CaCl2 (space group P-62m)
functional: r2SCAN+rVV10
formation energy: -2.76 eV per atom
experimental value: CaCl2 (Pnnm): formation enthalpy -795.4 kJ/mol (quoted from a thermochemical compilation)

Ni2LiF5 (space group P-1, no. 2)
functional: PBE
largest atom-resolved magnetic moment: 1.63 μ_B
μ_0M: 0.27 T
E(lowest non-FM order) − E(FM): -36 meV per magnetic atom

KMnFeF7 (space group C2/c)
functional: r2SCAN+U
net magnetic moment μ: 0.00 μB/atom

Cu4IBr3 (space group Amm2)
functional: r2SCAN+rVV10
net magnetic moment μ: 0.00 μB/atom

CsSb (space group P3121)
functional: HSEsol
computed E_g (direct): 1.63 eV
mass density: 4.37 g/cm³
energy relative to competing phases: 54 meV atom⁻¹
experimental value: CsSb (P212121): band gap 0.8 eV, density 4.58 g/cm³ (X-ray)

AgAc2RaO5 (space group P4/mbm, no. 127)
functional: r²SCAN
mass density: 9.07 g/cm³
energy relative to competing phases: 51 meV atom⁻¹
cohesive energy (E_coh): 5.48 eV per atom

Re5Lu3Si (space group C2/m, no. 12)
functional: r²SCAN
formation energy: -0.42 eV per atom

TaMoC (space group Pna21), no spin
functional: r²SCAN
shear modulus: 154 GPa
E: 393 GPa

HfNaF5 (space group Fmm2, no. 42)
functional: HSE06
formation energy: -3.56 eV per atom

Mg2Li11N5 (space group R3m, no. 160)
functional: r²SCAN
volume: 9.2 A^3/atom

ThClF3 (space group R-3m, no. 166)
functional: HSE06
volume: 17.9 A^3/atom

Hg2PtI6 (space group P-1), gap: HSE06, wavelength: 589, thickness: 500
functional: r2SCAN with independent particles and HSE06's gap, at 589 nm
index of refraction at λ = 589 nm (if hν is below the direct bandgap): 2.89
Δn at 589 nm (for hν < direct E_g): 0.430